delafossite silver indium oxide (R-3m) was studied in AM05, where its theoretical band gap equals 0.21 eV. Measurements on AgInO2 (R-3m) find a band gap of 2.0 eV.
Within DFT (PBE), tetragonal Mo3NbN4 (P4/mmm) is found to have a theoretical band gap of 0.00 eV.
Within GW (G0W0@PBE), rock-salt calcium selenide (-1% biaxial strain in the (001) plane) is found to have a theoretical band gap of 3.52 eV. When unstrained CaSe (Fm-3m) is measured, the band gap is 3.85 eV.
B1 strontium selenide (+1.5% biaxial strain in the (001) plane) was studied in HSE06@PBE, where its theoretical band gap equals 3.11 eV. Experiment gives unstrained SrSe (NaCl structure, Fm-3m) a band gap of 3.81 eV (2 K, indirect, X-Gamma).
Within DFT-LDA, marcasite-type osmium diphosphide is found to have a theoretical band gap of 0.79 eV. When OsP2 (Pnnm) is measured, the optical gap is 1.2 eV (ceramic, 298 K, approximate, sintered sample, diffuse reflectance).
AlAs (aluminum arsenide) (at 2 GPa) was studied in DFT (PBEsol), where its theoretical band gap equals 1.29 eV. In experiments on AlAs (F-43m) at ambient pressure, the band gap is 2.15 eV (300 K).
orthorhombic ordered TiNb0.5Ta0.5N2 (Cmmm) was studied in r2SCAN+D3(BJ)-ATM+SOC, where its theoretical band gap equals 0.00 eV.
Within rev-vdW-DF2, Cu2O (Pn-3m) is found to have a theoretical band gap of 0.44 eV. As measured, it has a band gap of 2.06 eV (cuprite).
Within DFT-LDA, ZnSe (zinc(II) selenide) is found to have a theoretical band gap of 1.29 eV. When it is measured, the band gap is 2.7 eV (zincblende, 298 K).
Within GW (G0W0@PBE), w-BN (P63mc) (at 4 GPa) is found to have a theoretical band gap of 6.70 eV. Measurements on BN (hexagonal, P63/mmc) at ambient pressure find a band gap of 6.4 eV (approximate).
Within RPBE, rhombohedral AlBP2 (R3m) (-1.5% biaxial strain in the (11-20) plane, other dimensions held) is found to have a theoretical band gap of 0.36 eV.
YPtBi (F-43m) was studied in PBEsol0, where its theoretical band gap equals 0.00 eV.
Within PBE0@PBE, trigonal ordered ZnS0.5Te0.5 (P3m1) (at 0.5 GPa) is found to have a theoretical band gap of 1.85 eV. Experimentally, ZnS0.5Te0.5 (alloy) at ambient pressure has a band gap of 2.36 eV.
Within B3LYP, stishovite (silicon dioxide) (P42/mnm) is found to have a theoretical band gap of 7.96 eV. As measured, it has an optical gap of 8.75 eV (single crystal, 290 K, optical absorption threshold).
rhombohedral PtRh (R-3m) was studied in r2SCAN meta-GGA, where its theoretical band gap equals 0.00 eV.
Within HSEsol, rhombohedral Cd2TiSnO6 (R3) is found to have a theoretical band gap of 3.65 eV.
cubic K3Sb (Fm-3m) was studied in GW (G0W0@PBE), where its theoretical band gap equals 1.41 eV. In the lab, it shows a band gap of 1.4 eV (cubic, p-type).
Within PW91, tetragonal Ti2NbC2N (I4mm) is found to have a theoretical band gap of 0.00 eV.
TiSiC2 (P3m1) was studied in B3LYP, where its theoretical band gap equals 2.13 eV.
Within DFT (PBEsol), WC-type tantalum mononitride (+4.5% uniaxial strain along [0001]) is found to have a theoretical band gap of 0.00 eV. Experimentally, unstrained TaN (ε, hexagonal, P-62m) has a band gap of 0 eV (a metal, no gap).
alpha-rhombohedral boron (-3% biaxial strain in the (0001) plane) was studied in GW (G0W0@PBE), where its theoretical band gap equals 1.32 eV. In experiments on unstrained B (phase not stated), the band gap is 1.5 eV (0 K).
Within HSE06@PBE, cesium silver antimony chloride double perovskite (+3.6% biaxial strain in the (111) plane) is found to have a theoretical band gap of 2.25 eV.
rhombohedral BaHgO2 (R-3m) (-1% biaxial strain in the (0001) plane) was studied in GW (G0W0@PBE), where its theoretical band gap equals 4.14 eV.
ScAl2N3 (P3m1) was studied in DFT (PBEsol), where its theoretical band gap equals 2.86 eV.